[HSE] tetragonal Pb2SnO4 in #139 (remark: doubtful: two programs disagree under PBEsol): ⟨d_NN⟩ = 2.148 Å, length of lattice vector c = 12.75 Å
[GGA-PBEsol] hexagonal Y3CoGaS7 in #173, alternating spin-up and spin-down (0001) planes: net magnetization = 0.1 μB/atom
[GGA-PBEsol] orthorhombic BaCaHgP2 in #36: m_e* = 0.17 m0
[rVV10] Ge8H26Al2N4 in P-1 (remark: doubtful): hole eff. mass (directional harmonic avg.) = 2.755 m0
[r²SCAN] trigonal ScAgSe2 in #164, biaxial ε_∥ = +0.75%, (10-10) plane: volume per atom = 22 Å³/atom
[LAK] D0a TaNi3: calculated band-gap energy = 0.0 eV
[rVV10] hexagonal Kr in #194, under 1.5 GPa pressure: hole eff. mass (directional harmonic avg.) = 1.387 m0
[PBEsol+DMFT] hexagonal Ru9Co in #187: largest paramagnetic-state d-shell local moment at long times = 0.610 Bohr magnetons, max. d-shell μ_inst = 1.620 Bohr magnetons, mass enhancement factor = 1.393
[DFT-LDA] trigonal PdCo2PtIn2 in #156: E_f = 0.0 eV atom⁻¹
[MACE-MPA-0 (machine-learned potential)] monoclinic Pd2AgS4 in #10: lowest optical-branch frequency at the BZ center (negative for an imaginary mode) = 46.83 cm-1
[r²SCAN] weberite-type La3NbO7 in #62, biaxial ε_∥ = +2.4%, (100) plane (remark: without LO-TO splitting): highest Γ-point phonon frequency = 835 cm-1
[GGA-PBEsol] KDyTe2 in R-3m: volumetric mass density = 5.510 g cm⁻³, ⟨d_NN⟩ = 3.173 Å, cell length a = 4.418 Å, length of lattice vector c = 24.43 Å, mean distance d_avg of the 6 nearest atoms from the Dy site = 3.072 Å
[rev-vdW-DF2] rhombohedral HfSnPtSe6 in #146: m_e* = 1.25 m0
[r²SCAN] BaRhO6I in P312, at 15 GPa (remark: doubtful: two programs disagree under PBEsol): m_e* = 1.21 m0
[r²SCAN] trigonal TiWAl10 in #149, biaxial ε_∥ = +1.5%, (0001) plane (remark: doubtful): highest spin magnetic moment among all atomic sites = 0.750 Bohr magnetons, strain-induced change in total energy = 5.533 meV/atom, ⟨σ_∥⟩ (tension positive) = 3.626 GPa
[PBEsol+DMFT] orthorhombic FeCoNi6 in #63, biaxial ε_∥ = -0.5%, (010) plane: largest paramagnetic-state d-shell local moment at long times = 2.532 Bohr magnetons, max. d-shell μ_inst = 2.755 Bohr magnetons
[N12] tetragonal In2B2PSb3 in #115: θ_D from elastic constants = 283.9 K
[r²SCAN] purple gold (AuAl2): volume per atom = 18 Å³/atom; vs experiment: volume = 18.00 Å³/atom (diffraction)
[r²SCAN+rVV10] trigonal SrB2F8 in #164: cell length a = 5.799 Å, length of lattice vector c = 4.656 Å, volumetric mass density = 3.198 g cm⁻³, ⟨d_NN⟩ = 1.493 Å
[MS1] K2Te5 in C2/m: volume per atom = 38 Å³/atom
[HSE06@PBE] hexagonal SnC in #186: calculated lowest direct bandgap = 1.659 eV
[GAM] tetragonal TiIr2Ni in #119, lattice parameters set to TiCo2Ni values: net magnetization = 0.0 μB/atom
[r²SCAN] NbV2Ge6 in C222, -1.5% biaxial strain in the (010) plane: DOS near E_F (about ±0.2 eV) = 0.499 states/eV per atom, strain-induced change in total energy = 8.365 meV/atom, ⟨σ_∥⟩ (tension positive) = -5.908 GPa
[r²SCAN] rhombohedral SrRuCuZn in #160: volumetric mass density = 6.232 g cm⁻³, ⟨d_NN⟩ = 2.605 Å, cell length a = 4.304 Å, length of lattice vector c = 15.82 Å, mean distance d_avg of the 6 nearest atoms from the Ru site = 2.523 Å